| formula | space group | experiment | theory | volume [Å³/atom] |
|---|---|---|---|---|
| ScZn3P3 | R3m | - | DFT (r2SCAN) | 18 |
| LiCuS4 | P21/c | - | DFT (r2SCAN) | 17 |
| TlCdAsTe3 | No. 160 | - | DFT (r2SCAN) | 33 |
| Bi2UO6 | No. 164 | - | DFT (r2SCAN) | 14 |
| CsAu2GaAl | No. 129 | - | DFT (r2SCAN) | 30 |
| half-Heusler YAuSn | - | YAuSn (P63mc): volume 22.87 Å³/atom (diffraction) | DFT (r2SCAN) | 25 |
| Ti3InH | Pm-3m | - | DFT (r2SCAN) | 14 |
| Sr2NbSbO6 | No. 146 | - | DFT (r2SCAN) | 16 |